Simulation summary

Ag2 In1 La1 O2 Se2 (P4mm, No. 99) | PBE0 | calculated energy gap: 0.68 eV
BaBiBS4 (C2/m) | hybrid DFT (HSE06) | calculated E$_{g}$ (direct): 3.014 eV; vs experiment: band gap = 2.34 eV (experimental value quoted from Geng et al.)